First-principles data

* A15 Mo<sub>3</sub>Al: optB86b-vdW lattice parameter a 4.945 angstrom [lab value: a = 4.95 Å (A15)]
* Ba3Tb2P4S16 in Pbcn: r²SCANh lattice parameter a 19.280 angstrom, b 10.355 angstrom, unit cell dimension c 12.718 angstrom [lab value: a = 19.113, b = 10.261, c = 12.616 Å (293 K, diffraction, on the paper's own axes)]
* green phase Gd211: B3LYP lattice parameter a 12.402 angstrom, b 5.772 angstrom, unit cell dimension c 7.377 angstrom [lab value: a = 12.321, b = 5.724, c = 7.226 Å (diffraction, on the paper's own axes)]
* monoclinic CsCdInTe<sub>3</sub> in C2/c, No. 15: vdW-DF3-opt2 lattice parameter a 12.592 angstrom, b 12.594 angstrom, unit cell dimension c 24.530 angstrom, beta 97.41 deg
* monoclinic TlCr<sub>5</sub>Se<sub>8</sub> in C2/m, No. 12: PBE lattice parameter a 18.668 angstrom, b 3.665 angstrom, unit cell dimension c 8.991 angstrom, beta 104.57 deg [lab value: a = 18.699, b = 3.594, c = 8.942 Å (diffraction, on the paper's own axes)]
* orthorhombic LaNi in Cmcm, No. 63: r²SCAN+D3 lattice parameter a 3.788 angstrom, b 10.854 angstrom, unit cell dimension c 4.310 angstrom [lab value: a = 3.907, b = 10.81, c = 4.396 Å (on the paper's own axes)]
* Ca2AlNbO6 in P21/c: r²SCANh lattice parameter a 5.349 angstrom, b 5.412 angstrom, unit cell dimension c 9.277 angstrom, beta 125.08 deg [lab value: a = 5.377, b = 5.416 Å (295 K, neutron powder diffraction, on the paper's own axes)]
* monoclinic Ba<sub>6</sub>BiB<sub>3</sub>S<sub>12</sub> in P2<sub>1</sub>/c, No. 14: AM05 lattice parameter a 12.864 angstrom, b 21.022 angstrom, unit cell dimension c 8.384 angstrom, beta 101.83 deg
* triclinic LiSrAl<sub>3</sub>N<sub>4</sub> (strontium lithium nitridoaluminate) in P-1, No. 2: r²SCAN+D4 lattice parameter a 5.820 angstrom, b 7.450 angstrom, unit cell dimension c 9.890 angstrom, α 83.60 deg, beta 76.82 deg, angle between the a and b axes 79.58 deg
* berthierite (FeSb<sub>2</sub>S<sub>4</sub>): optB88-vdW lattice parameter a 11.316 angstrom, b 3.655 angstrom, unit cell dimension c 13.774 angstrom [lab value: a = 11.423, b = 3.765, c = 14.174 Å (diffraction, on the paper's own axes)]
* monoclinic La<sub>2</sub>O<sub>2</sub>(SO<sub>4</sub>) (lanthanum oxysulfate) in C2/c, No. 15: rVV10 lattice parameter a 14.477 angstrom, b 4.318 angstrom, unit cell dimension c 8.455 angstrom, beta 107.11 deg [lab value: a = 14.349, b = 4.285, c = 8.386 Å (powder, neutron and X-ray diffraction, on the paper's own axes)]
* LuCd4O(BO3)3 in Cm: PBE0 lattice parameter a 7.920 angstrom, b 15.744 angstrom, unit cell dimension c 3.459 angstrom, beta 99.96 deg